Q: What does LDA give for HfMn2 in P63/mmc (+1% biaxial strain in the (11-20) plane)?
A: The lattice constant a is 4.800 Å, the lattice constant c is 8.032 Å, the density is 12.09 g/cm³, the mean distance to the nearest neighbour is 2.494 Å, the shortest distance from Hf to its first shell of neighbours is 2.782 Å and the longest distance from Hf to its first shell of neighbours is 2.992 Å.
As measured, unstrained HfMn2 (MgZn2 type (C14), P63/mmc) has a = 5.007, c = 8.237 Å.

Q: What does r²SCAN give for Sn₂ZrHfO₆ in Pmm2?
A: The density is 7.036 g/cm³, the mean distance to the nearest neighbour is 2.091 Å, the lattice constant a is 4.075 Å, the lattice constant b is 8.155 Å, the lattice constant c is 4.283 Å and the mean distance from the Sn site to its 4 nearest neighbours is 2.435 Å.

Q: What does PBEsol give for corundum-type Ga₂O₃ (at 1.5 GPa)?
A: The change in volume is -0.662 %.

Task: estimate the PBE result for CdPb₃TeSe₃ in Cm (same cell size and shape as Pb₃GeTeSe₃).
Answer: density of states within about 0.2 eV of the Fermi level 0.031 states/eV per atom

Q: What does PBE give for Ca2OsH6 in Fm-3m (+2% biaxial strain in the (110) plane, other dimensions held)?
A: The lowest optical phonon at the zone centre (negative if imaginary) is 147.0 cm⁻¹.

Task: estimate the PBE+D3(BJ) result for CdI2-type HfSe₂ (biaxially strained by -1.5% in the (0001) plane).
Answer: strain normal to the (0001) plane 0.558 %

Q: What does GFN1-xTB (tight binding) give for Nb3MoS8 in Pmm2 (+1% uniaxial strain along [001]) (remark: doubtful: it relaxed to a cell whose proportions differ from the given one's by over 8%)?
A: The volume is 17 Å³ per atom.

Q: What does PBE+D2 give for Sc₂Ge₂S₅ in P3̄m1?
A: The energy of formation is -1.2 eV per atom.

Task: estimate the PBEsol result for β-Si3N4 in P63/m (+1% biaxial strain in the (10-10) plane, other dimensions held) (remark: doubtful).
Answer: energy relative to the unstrained cell 3.253 meV/atom

Q: What does revTPSS give for ordered Si₀.₅Sn₀.₅ in Pm3̄m (remark: doubtful: it includes the strain energy of another functional's geometry)?
A: The energy relative to the R3m structure is 146.5 meV/atom.

Task: estimate the r²SCAN result for SbScAl2O6 in R3.
Answer: hole mass (harmonic mean over directions) 1.500 m_e

Q: What does PET-OMat-S (machine-learned potential) give for Pt₂Co₂SiGe₃ in Pm?
A: The volume is 15 Å³ per atom.

Task: estimate the PBEsol result for Ge₂SiN₄ in I4̄2d (biaxially strained by -1.2% in the (001) plane).
Answer: strain normal to the (001) plane 1.373 %

Task: estimate the PBEsol result for KLaTi₂O₆ in Amm2.
Answer: lattice constant a 7.812 Å, lattice constant b 5.501 Å, lattice constant c 5.501 Å, density 5.194 g/cm³ and mean distance to the nearest neighbour 2.088 Å

Task: estimate the LDA result for marcasite-type FeSe2 in Pnnm (+3% uniaxial strain along [001], other dimensions held) (remark: doubtful).
Answer: theoretical smallest direct gap 0.877 eV

Q: What does rVV10 give for GaB₂N₂P in Amm2?
A: The volume is 14 Å³ per atom.

Q: What does r²SCAN give for GeMoCSn in P3m1?
A: The density of states within about 0.2 eV of the Fermi level is 0.322 states/eV per atom and the mean Fermi velocity is 4.460 10⁵ m/s.

Task: estimate the MEAM (force field) result for zinc-blende AlN (biaxially strained by +2% in the (111) plane).
Answer: energy relative to the unstrained cell 9.328 meV/atom and mean in-plane stress, positive in tension 6.975 GPa

Task: estimate the LDA result for Li₂TaNbO₆ in R3̄.
Answer: hole mass (harmonic mean over directions) 1.688 m_e

Task: estimate the optB88-vdW result for SnSe in Cmcm (remark: doubtful).
Answer: hole mass (harmonic mean over directions) 0.145 m_e
When SnSe (orthorhombic, distorted NaCl, Pnma) is measured, the hole mass is 0.15 m_e.

Task: estimate the PBEsol result for K4Au6S5 in P31m.
Answer: density 6.032 g/cm³, mean distance to the nearest neighbour 2.559 Å, lattice constant a 9.754 Å, lattice constant c 5.007 Å and mean distance from the K site to its first shell of neighbours 3.622 Å

Q: What does PBEsol give for CoCuAl2 in P4/mmm (at 7.5 GPa)?
A: The volume is 12 Å³ per atom.

Task: estimate the r²SCAN result for ThGd in Pm3̄m (remark: not the ground state).
Answer: net moment 3.9 μB per atom

Q: What does PET-OMat-S (machine-learned potential) give for HfTiSi4 in Amm2 (+1.2% uniaxial strain along [100])?
A: The volume is 15 Å³ per atom.

Q: What does LAK give for a freestanding sheet of InSbSeTe₂ (remark: doubtful)?
A: The ionization potential is 5.7 eV.

Task: estimate the PBE result for HfNb2N3 in I4/mmm.
Answer: volume 11 Å³ per atom

Task: estimate the LDA result for Ag₅NiSn₂ in Pmm2 (at 9 GPa).
Answer: density of states within about 0.2 eV of the Fermi level 0.319 states/eV per atom

Q: What does PBEsol give for θ-Ni₂Si?
A: The lattice constant a is 3.870 Å, the lattice constant c is 4.914 Å, the density is 7.580 g/cm³ and the mean distance to the nearest neighbour is 2.309 Å.
Experimentally, it has a = 3.805, c = 4.89 Å (θ (Ni2In type)) and a density of 7.91 g/cm³ (θ, hexagonal, high-temperature).

Task: estimate the r²SCAN result for ordered Ta₀.₅Nb₀.₅C in P6̄.
Answer: energy of formation -0.2 eV per atom

Task: estimate the LDA result for BiSbSe₂Te in R3m.
Answer: bulk modulus 45 GPa
In the lab, BiSbSe2Te (alloy, R-3m) shows a bulk modulus of 46.5 GPa (high-pressure X-ray diffraction).

Q: What does LDA give for ordered Sn₀.₁₂₅Si₀.₈₇₅ in Pm?
A: The bulk modulus is 87 GPa.

Task: estimate the r²SCAN result for TiO₂ in P3₁21 (+1% axial strain along [112̄0] at fixed cross-section) (remark: doubtful).
Answer: hole mass (harmonic mean over directions) 1.707 m_e
Experiment gives unstrained TiO2 (anatase, I41/amd) a hole mass of 0.8 m_e.